Simulation summary

compound & space group & system & method & remark & result & experiment \\
\hline
lead hexafluorozirconate & Fm$\bar{3}$m & - & DFT-HSE06 & - & calculated band gap 7.00 eV & - \\
Mg$_5$CdZn$_4$Sn$_2$ & I4/mmm & (001) biaxial strain, ε = +0.8% & PET-OMat-S (machine-learned potential) & - & softest optical mode frequency at q = 0 (negative if unstable) 30.56 cm-1 & - \\
VCu$_3$ & Pm$\bar{3}$m & - & DFT (LDA) & - & formation energy from the elements 0.30 eV/atom & - \\
tetrachlorosilane & C2/c & under 3 GPa pressure & DFT (LDA) & - & calculated band gap 5.32 eV & - \\
Ca2MnN2 & C2/m & - & B1WC & - & magnetic moment 0.00 Bohr magnetons per atom & - \\
skippenite (Bi$_2$Se$_2$Te) & - & +3.6% shear, axes [1$\bar{1}$00] and [11$\bar{2}$0] & GFN1-xTB (tight binding) & - & E$_{strained}$ − E$_{unstrained}$ 2.060 meV per atom; shearing stress (τ) 0.681 GPa & - \\
Y2ScInN4 & Cmmm & -1.2% biaxial strain in the (001) plane & PBE0 & - & calculated smallest direct gap 2.567 eV & - \\
PrRhSi & P4/nmm & - & PET-OMat-S (machine-learned potential) & - & bulk modulus B 55 GPa & - \\
Th$_3$S$_3$H$_3$IBr$_2$ & Cm & - & rVV10 & - & bulk modulus B 35 GPa & - \\
MoCo$_3$ & P6$_3$/mmc & at the lattice parameters of MoRh$_3$ & HSE12s & - & density of states within about 0.2 eV of the Fermi energy 0.422 states/eV per atom; spin polarization around the Fermi energy 13.68 %; largest local spin magnetic moment μ$_{spin}$ 2.422 μ_B & - \\
CaFeS$_2$O$_8$ & C2/m & - & DFT-r2SCAN & without LO-TO splitting & highest phonon wavenumber at q = 0 (without LO–TO splitting) 1228 cm-1 & - \\
Ca4TeSe3 & R-3m & - & DFT-r2SCAN & without LO-TO splitting & highest phonon wavenumber at q = 0 (without LO–TO splitting) 252 cm-1 & - \\
LaTi$_2$AlC & P4/mmm & - & PET-OMat-S (machine-learned potential) & - & VRH shear modulus G 49.68 GPa; Hill Young's modulus E$_H$ 127.1 GPa; elastic stiffness c11 191.7 GPa; elastic stiffness c12 90.67 GPa; elastic stiffness c13 27.07 GPa; elastic stiffness c33 195.9 GPa & - \\
La$_3$GaIn$_2$ & P4/mmm & - & DFT-r2SCAN & - & lattice parameter a 3.869 Å; lattice parameter c 11.85 Å; crystal density 6.701 g/cc; mean nearest-neighbour (NN) spacing 3.351 Å; mean Ga–neighbor distance (8 nearest neighbors) 3.290 Å & - \\
C49-titanium disilicide & - & under uniaxial strain of +4.5% in the [001] direction & DFT (LDA) & - & average volume per atom 14.0 Å3/atom & unstrained TiSi2 (Fddd): volume 14.14 Å³/atom (diffraction) \\
CdZn$_5$SSe$_5$ & Cm & +2.4% shear, axes [001] and [010] & DFT-r2SCAN & - & softest optical mode frequency at q = 0 (negative if unstable) 39.48 cm-1 & - \\
ScHfC$_2$ & P6$_3$/mmc & - & r2SCAN+rVV10 & - & calculated band gap 0.00 eV & - \\
MoRhAg & Imm2 & - & DFT-PBEsol & without LO-TO splitting & highest phonon wavenumber at q = 0 (without LO–TO splitting) 231 cm-1 & - \\
Ga$_2$CS & P$\bar{4}$m2 & - & PET-OMAD-S+D3(BJ) (machine-learned potential) & - & VRH shear modulus G 63.84 GPa; Hill Young's modulus E$_H$ 161.2 GPa; elastic stiffness c11 241.4 GPa; elastic stiffness c12 24.93 GPa; elastic stiffness c13 76.27 GPa; elastic stiffness c33 183.1 GPa & - \\
Pb$_6$S$_2$SeTe$_3$ & C2/m & - & PET-MAD-S 1.6 (machine-learned potential) & - & formation energy from the elements -0.59 eV/atom & - \\
LaYInAl & F$\bar{4}$3m & - & DFT-HSE06 & - & softest optical mode frequency at q = 0 (negative if unstable) 126.8 cm-1 & - \\
Cd4SSe2Te & R3m & - & PET-MAD-S 1.6 (machine-learned potential) & - & formation energy from the elements -0.60 eV/atom & - \\
TaF4 & I4/mmm & -1% biaxial strain in the (001) plane & DFT (LDA) & - & softest optical mode frequency at q = 0 (negative if unstable) 117.6 cm-1 & - \\
RbLiTeF$_6$ & P312 & - & PBEsol+D3 & - & CBM effective mass 1.45 m0 & - \\
Nb$_2$Ni$_2$SiGe & Imma & - & DFT-r2SCAN & - & formation energy from the elements -0.60 eV/atom & - \\
Ba$_2$AuTlO$_4$ & P4/mmm & - & MACE-MPA-0 (machine-learned potential) & - & formation energy from the elements -1.65 eV/atom & - \\
AuAsO$_4$ & I$\bar{4}$ & - & MACE-MPA-0 (machine-learned potential) & - & VRH shear modulus G 28.17 GPa; Hill Young's modulus E$_H$ 67.18 GPa; elastic stiffness c11 132.7 GPa; elastic stiffness c12 -31.17 GPa; elastic stiffness c13 23.91 GPa; elastic stiffness c33 42.55 GPa & - \\
InGaP2 & R3m & - & HSE03 & - & calculated band gap 1.45 eV & Ga0.5In0.5P (alloy, F-43m): band gap 1.85 eV (direct) \\
ordered Sc$_{0.4}$In$_{0.6}$N & Imm2 & - & PET-OMat-S (machine-learned potential) & - & VRH shear modulus G 49.12 GPa; Hill Young's modulus E$_H$ 130.4 GPa; Poisson's ratio ν$_H$ in the Hill approximation 0.327; longitudinal wave speed c$_L$ in a polycrystal 5.949 km/s; transverse wave speed c$_T$ in a polycrystalline solid 3.015 km/s; Debye characteristic temperature from elastic data 403.6 K & - \\
SiAsH & R3m & - & DFT (LDA) & - & formation energy from the elements -0.03 eV/atom & - \\
CdZnIn$_4$O$_8$ & R3m & (0001) biaxial strain, ε = +1.6% & DFT-HSE06 & - & softest optical mode frequency at q = 0 (negative if unstable) 75.76 cm-1 & - \\
ordered Hg$_{0.4}$Mg$_{0.6}$S & R3m & - & DFT-HSE06 & - & CBM effective mass 0.19 m0 & - \\